potassium aluminum fluoride (K2AlF6) (space group P-3m1), pressurized to 20 GPa by OFR2 → electronic DOS in a window of about ±0.2 eV centered on the Fermi energy 1.160 states/eV per atom
rubidium niobium oxide (RbNbO3) (space group P4mm) by HSE06 → cell volume per atom 16.5 A^3/atom; vs expt.: RbNbO3 (P-1): volume 17.24 Å³/atom (diffraction)
Ta4VW intermetallic (space group Pmma) by PET-OMat-S (machine-learned potential) → heat of formation -0.02 eV per atom
Hf4ZnC3 (space group P63/mmc) by PBEsol → electronic DOS in a window of about ±0.4 eV centered on the Fermi energy 0.347 states/eV per atom
MgCu2SiSe4 (space group Pmn21), -1% uniaxial strain along [010] by mBJ → calculated lowest direct band-gap energy E_dir 1.679 eV
TiMn4Mo5 (space group P4/mmm) by PBEsol → electronic DOS in a window of about ±0.2 eV centered on the Fermi energy 1.409 states/eV per atom, spin polarisation in the vicinity of the Fermi level 18.01 %, shear modulus (VRH average) 47.24 GPa, Young's modulus (Voigt–Reuss–Hill average) 132.5 GPa, elastic tensor component C11 287.1 GPa, elastic tensor component C12 229.9 GPa
cesium potassium vanadium iodide (Cs2KVI6) (space group Fm-3m) by TM → spin polarisation in the vicinity of the Fermi level 99.97 %, largest atomic spin magnetic moment 1.916 μ_B
Cr3Rh13 (space group Amm2), at 4 GPa by PBEsol → cell volume per atom 13.0 A^3/atom
yttrium silver selenide (YAgSe2) (space group C2/m), +3% (100) biaxial strain by HSE06 → calculated lowest direct band-gap energy E_dir 2.774 eV
yttrium iron antimonide (Y6FeSb2) (space group P-62m) by HSE06 → calculated band gap 0.00 eV
As5GaIn5N (space group Cm), pressurized to 4 GPa by PBEsol → electronic DOS in a window of about ±0.4 eV centered on the Fermi energy 0.118 states/eV per atom
Ta4FeIr3 intermetallic (space group I4/mmm) by r2SCAN → cell volume per atom 15.4 A^3/atom